{"compound": "C8H14O4", "space_group": "P1", "experiment": "volume 8.53 Å³/atom (296 K, diffraction)", "method": "PET-OMAD-S+D3(BJ) (machine-learned potential)", "cell volume per atom [Å³/atom]": 7.8}
{"compound": "IBr3", "space_group": "P-1", "system": "at 4 GPa", "method": "HSE06+D3", "cell volume per atom [Å³/atom]": 29.1}
{"compound": "GaIn3As2Sb2", "space_group": "Pmm2", "method": "r²SCAN", "unit-cell parameter a [Å]": 4.389, "unit-cell edge length b [Å]": 4.413, "c-axis lattice parameter [Å]": 12.50, "ρ_calc [g/cm^3]": 5.539, "mean distance to the closest neighbouring atom [Å]": 2.655, "min. As–1NN distance [Å]": 2.557}
{"compound": "Pt2Cr", "space_group": "Cm", "system": "on the lattice of CrIr2", "method": "HSE", "magnetic moment per atom [μ_B/atom]": 1.28}
{"compound": "ScCsS2", "space_group": "P63/mmc", "method": "GGA-PBEsol", "ΔHf [eV/atom]": -1.76}
{"compound": "Li2AgAsSeS3", "space_group": "Cm", "system": "-2.4% biaxial strain in the (100) plane", "method": "HSE", "calculated bandgap energy [eV]": 2.43}
{"compound": "Au2PtLa", "space_group": "C2/c", "method": "r²SCAN", "cell volume per atom [Å³/atom]": 21.7}
{"compound": "CoIrRu", "space_group": "P3m1", "method": "LDA", "cell volume per atom [Å³/atom]": 12.5}
{"compound": "ordered GeS0.5Te0.5", "space_group": "R3m", "method": "GGA-PBEsol", "calculated direct gap Eg,dir [eV]": 0.332}
{"compound": "O1-NiO2", "space_group": "P-3m1", "system": "started as P-3m1", "method": "r2SCAN+rVV10", "unit-cell parameter a [Å]": 2.779, "c-axis lattice parameter [Å]": 4.299, "ρ_calc [g/cm^3]": 5.236, "mean distance to the closest neighbouring atom [Å]": 1.861, "minimum Ni–neighbor distance d_min [Å]": 1.861}
{"compound": "Y2Hf3NbRh6", "space_group": "I4mm", "method": "GGA-PBEsol", "cell volume per atom [Å³/atom]": 17.7}
{"compound": "CdZn3O4", "space_group": "P-4m2", "system": "-0.75% biaxial strain in the (001) plane", "method": "CHGNet 0.3.0 (machine-learned potential)", "cell volume per atom [Å³/atom]": 13.4}
{"compound": "SO2", "space_group": "Aea2", "method": "TM", "effective mass of electrons [mₑ]": 3.06}
{"compound": "Cr2ScGe2", "space_group": "I4/mmm", "system": "-0.5% biaxial strain in the (001) plane", "method": "SOGGA", "magnetic moment per atom [μ_B/atom]": 0.00}
{"compound": "C18H10Cl2O2Se2", "space_group": "P-1", "method": "LDA", "calculated direct gap Eg,dir [eV]": 1.097}
{"compound": "Cr2S3", "space_group": "R-3c", "method": "GGA-PBEsol", "magnetic moment per atom [μ_B/atom]": 0.00}